First-principles data

- ZnSnSb2 (space group I-42d): hybrid DFT (HSE06) calculated least direct gap 0.58 eV [expt.: band gap = 0.4 eV (chalcopyrite)]
- CdZnGe2As4 (space group I-4, tetragonal): hybrid DFT (HSE06) calculated least direct gap 0.79 eV
- WMoS4 (space group P-3m1): hybrid DFT (HSE06) calculated least direct gap 1.88 eV [expt.: WMoS4 (alloy, P63/mmc): smallest direct gap = 1.92 eV (80 K, reflectance)]
- Cs12Cu5V6O24 (space group P-1, triclinic): r²SCAN+U calculated least direct gap 1.57 eV, calculated band gap with spin-orbit coupling 1.56 eV
- K5(O2)Br3 (space group P4/mmm): hybrid DFT (HSE06) calculated least direct gap 3.40 eV
- NiSiO3 (space group R-3, rhombohedral): r²SCAN+U calculated least direct gap 4.14 eV
- LaMgAsO (space group P4/nmm): hybrid DFT (HSE06) calculated least direct gap 1.95 eV, density 5.18 g/cm³, energy above competing phases 138 meV/atom
- BiB3O6 (space group Pna2_1, orthorhombic): hybrid DFT (HSE06) calculated least direct gap 5.10 eV
- CaInGaO4 (space group Pnma, orthorhombic): hybrid DFT (HSE06) calculated least direct gap 4.25 eV, calculated band gap with spin-orbit coupling 4.12 eV
- Ca2ZnSb2O8 (space group C2/m, monoclinic): hybrid DFT (HSE06) calculated least direct gap 4.06 eV
- In2C3Te3 (space group P3m1): hybrid DFT (HSE06) calculated least direct gap 0.11 eV
- HoSnF7 (space group P2_1, monoclinic): r²SCAN0 (remark: 4f levels left out) calculated least direct gap 8.99 eV
- Ag2SiO3 (space group P2_12_12_1, orthorhombic): hybrid DFT (HSE06) calculated least direct gap 1.80 eV
- Ba3NiO4 (space group Pmmm, orthorhombic): r²SCAN+U calculated least direct gap 1.28 eV
- ThRu4As10P2 (space group Imm2, orthorhombic): hybrid DFT (HSE06) calculated least direct gap 0.89 eV
- SrCaSbBr (space group R3m, rhombohedral): rev-vdW-DF2 calculated least direct gap 0.93 eV